DFT results

Cs2F6InNa [Fm-3m] was studied in HSE06@PBE, where its theoretical electronic band gap equals 7.5 eV. Within GW (G₀W₀@LDA), MgPb2S2Se [P-3m1] (+3% equibiaxial strain in (0001)) is found to have a theoretical electronic band gap of 1.2 eV. AuNaO8Re2 [I-4] was studied in HSE06 hybrid DFT, where its theoretical electronic band gap equals 2.5 eV. MgSeTeZn [R3m] was studied in LDA (VWN), where its theoretical electronic band gap equals 0.0 eV. In the lab, SnTe (Fm-3m) shows a band gap of 0.3 eV (0 K). Within r2SCAN meta-GGA, rock-salt tin telluride [Fm-3m] (remark: doubtful: the gap is so narrow that the bands may be crossed or inverted) is found to have a theoretical electronic band gap of 0.1 eV. As measured, Ni3O8P2 (P21/c) at ambient pressure has a band gap of 4.74 eV (powder, diffuse reflectance). Within DFT (PBEsol), sarcopside-type Ni3O8P2 (P = 9 GPa) is found to have a theoretical electronic band gap of 0.8 eV. Within DFT (PBEsol), Na2PtH4 [I4/mmm] (+3% biaxial strain in the (100) plane, other dimensions held) is found to have a theoretical electronic band gap of 2.0 eV. Within HSE06 hybrid DFT, AsIn3P2 [P3m1] (-1.5% (0001) biaxial strain, out-of-plane dimension fixed) is found to have a theoretical electronic band gap of 1.1 eV. Within DFT-LDA, a 2D sheet of germanium selenide (GeSe) (biaxial strain ε_∥ = +0.75%) is found to have a theoretical electronic band gap of 0.5 eV. Within r2SCAN meta-GGA, GeO8Zr3 [Amm2] is found to have a theoretical electronic band gap of 3.3 eV. Within WC, InN4Sc3 [Pm-3m] is found to have a theoretical electronic band gap of 0.3 eV. Within PBE+D3(BJ), AsBr4Li [C2/m] is found to have a theoretical electronic band gap of 1.9 eV. Cl2CsK [R-3m] (+1% (0001) biaxial strain, out-of-plane dimension fixed) was studied in PBE0@PBE, where its theoretical electronic band gap equals 7.0 eV. Cd4Li2NiPt [R-3m] was studied in DFT (PBE), where its theoretical electronic band gap equals 0.0 eV. Within DFT (PBE), Pb6S5Se [C2/m] (+3% equibiaxial strain in (100)) is found to have a theoretical electronic band gap of 0.2 eV. Experiment gives unstrained CdTe (sphalerite, F-43m) a band gap of 1.5 eV (at Γ). Within DFT (PBE), cadmium telluride (CdTe) (ε_[110] = -1.2%, uniaxial) is found to have a theoretical electronic band gap of 0.6 eV. Within PBE0, Ge5SiSn2 [P3m1] (-2.4% equibiaxial strain in (0001)) is found to have a theoretical electronic band gap of 0.0 eV. Within DFT (PBEsol), a 2D sheet of BiSbTe3 (biaxial strain ε_∥ = +0.75%) is found to have a theoretical electronic band gap of 0.7 eV. WHfSe4 [P-6m2] was studied in r2SCAN meta-GGA, where its theoretical electronic band gap equals 0.0 eV. Experiment gives Si0.5Ge0.5 (alloy, amorphous) an optical gap of 1.43 eV (film, hydrogenated a-Si,Ge:H, about 50 at.% Ge, magnetron sputtered, Tauc plot). SiGe [Pmm2] (+2.4% biaxial strain in the (001) plane) was studied in DFT (PBE), where its theoretical electronic band gap equals 0.2 eV. Within HSE06@PBE, yavapaiite-type BaGeO8P2 (ε_[100] = -3%, uniaxial) is found to have a theoretical electronic band gap of 6.4 eV. HfZrSi2O8 [I-4] was studied in HSE06 hybrid DFT, where its theoretical electronic band gap equals 6.0 eV. As measured, PbS0.5Se0.5 (alloy, Fm-3m) at ambient pressure has a band gap of 0.33 eV (300 K). Within r2SCAN meta-GGA, Pb2SSe [P4/mmm] (P = 3 GPa) (remark: doubtful) is found to have a theoretical electronic band gap of 0.4 eV. CrMoO6 [Amm2] (+1.2% equibiaxial strain in (001)) was studied in DFT (PBEsol), where its theoretical electronic band gap equals 1.4 eV. Within vdW-DF-cx, GeSiTaTi [Pmmm] is found to have a theoretical electronic band gap of 0.0 eV. Within r2SCAN meta-GGA, PbZnSSe [P3m1] is found to have a theoretical electronic band gap of 1.4 eV. Within HSEsol, As2K2Ni [Cmcm] is found to have a theoretical electronic band gap of 1.4 eV. Within DFT (PBEsol), FeNi [P3m1] is found to have a theoretical electronic band gap of 0.0 eV. aluminum tantalate (AlTaO4) [I4_1md] was studied in DFT (PBE), where its theoretical electronic band gap equals 2.7 eV. When TiO2 (phase not stated) is measured, the band gap is 3.0 eV (298 K). Within WC, fluorite TiO2 [Fm-3m] is found to have a theoretical electronic band gap of 1.1 eV. Within PBE0@PBE, cubic perovskite cesium calcium fluoride [Pm-3m] is found to have a theoretical electronic band gap of 10.1 eV. BrMoP [P-6m2] was studied in PBE+D3(BJ), where its theoretical electronic band gap equals 0.0 eV.